DFT results

DFT (r2SCAN) gives TaRh2Zn (space group I4/mmm, tetragonal) a lattice constant a of 4.096 Å, a lattice constant c of 6.919 Å, a density of 12.94 g/cm³ and a mean distance to the nearest neighbour of 2.681 Å.
HSE06@PBE predicts that CaMg2Sb2 (space group P-3m1, trigonal) (+1% isotropic strain within the (0001) plane) has a computed band gap of 1.21 eV.
DFT-PBEsol gives ZrAu4Ag (space group C2/m, monoclinic) a volume of 17.6 Å³ per atom.
BEEF-vdW gives Al6P5As (space group P3m1, trigonal) an electron effective mass of 0.35 electron masses.
BEEF-vdW gives SnGe5N8 (space group F-43m, cubic) (-0.8% isotropic strain within the (001) plane) an energy relative to the unstrained cell of 1.406 meV/atom and a mean in-plane stress, positive in tension of -2.443 GPa.
DFT-PBEsol gives CsLi2F3 (space group I4/mmm, tetragonal) a computed band gap of 7.19 eV.
DFT-PBEsol gives PdP2O6 (space group Pmna, orthorhombic) (-1.5% uniaxial strain parallel to [100]) a lowest optical phonon at the zone centre (negative if imaginary) of 36.46 cm⁻¹.
PBE0 predicts that Cd6ZnS2Se5 (space group R3m, rhombohedral) has a computed smallest direct gap of 2.224 eV.
rMS-RPBEl gives LaAl2C2 (space group P-3m1, trigonal) a volume of 14.1 Å³ per atom.
DFT-PBEsol predicts that Y2NiGe (space group Amm2, orthorhombic) has a transverse speed of sound in a polycrystal of 2.548 km/s and an elastic Debye temperature of 307.2 K.
SCAN+rVV10 gives SrZnO2 (space group R-3m, rhombohedral) (pressure: 12 GPa) a volume of 16.1 Å³ per atom. Measurements on SrZnO2 (Pnma) at ambient pressure find a volume of 13.90 Å³/atom (diffraction).
DFT (r2SCAN) gives HfTi2Mo (space group Immm, orthorhombic) (using the HfTi2Cr cell parameters) a density of states within about 0.2 eV of the Fermi level of 1.016 states/eV per atom and a mean Fermi velocity of 3.324 10⁵ m/s.